orthorhombic VCu2RbS4 in Ama2 was studied in HSEsol, where its calculated band-gap energy equals 2.16 eV. In experiments on it, the band gap is 1.45 eV (optical measurement).
monoclinic KSb5S8 in Pc was studied in optB86b-vdW, where its calculated band-gap energy equals 1.42 eV. Experimentally, it has an optical gap of 1.82 eV (crystalline).
Within r2SCAN+D4, tetragonal silver indium disulfide is found to have a calculated band-gap energy of 0.83 eV. In the lab, it shows a band gap of 1.9 eV (chalcopyrite).
RbInS2 in C2/c (on the r2SCAN+rVV10 structure) was studied in CAM-B3LYP, where its calculated band-gap energy equals 5.95 eV.
Within LC-ωPBE, orthorhombic ScSI in Pmmn (at the r2SCAN+rVV10 geometry) is found to have a calculated band-gap energy of 7.30 eV.
orthorhombic KInTe2O6 in Pnma was studied in DFT (PBEsol), where its calculated band-gap energy equals 2.76 eV.
Within r2SCAN+rVV10, corrected for spin-orbit coupling, tetragonal Hg6Cs2S7 in P4_2nm is found to have a calculated band-gap energy of 0.96 eV. Measurements on it find a band gap of 1.63 eV (single crystal, direct, undoped).
Within rVV10, rock-salt calcium monoselenide is found to have a calculated band-gap energy of 2.01 eV. Measurements on CaSe (Fm-3m) find a band gap of 3.85 eV (NaCl type, single crystal, 2 K, indirect, X conduction band to Gamma valence band).
Within vdW-DF-cx, M'-yttrium orthotantalate in P2/c is found to have a calculated band-gap energy of 4.03 eV. In experiments on it, the optical gap is 5.1 eV (at an unstated temperature, from absorption and luminescence, on a powder).
Within B3LYP, orthorhombic antimony selenide iodide in Pnma (at the r2SCAN+rVV10 geometry) is found to have a calculated band-gap energy of 2.38 eV. When it is measured, the band gap is 1.61 eV (SbSI type).
Within HSE06 hybrid DFT, hexagonal LaBr3 in P63/m (on the r2SCAN+rVV10 structure) is found to have a calculated band-gap energy of 4.64 eV. Measurements on it find a band gap of 5.9 eV.
Within G0W0 from r2SCAN+U with spin-orbit coupling, orthorhombic chromium(III) oxide chloride in Pmmn (cell and atomic positions from r²SCAN+U+rVV10) is found to have a calculated band-gap energy of 3.38 eV. Experiment gives CrOCl (Pmmn) a band gap of 2.8 eV.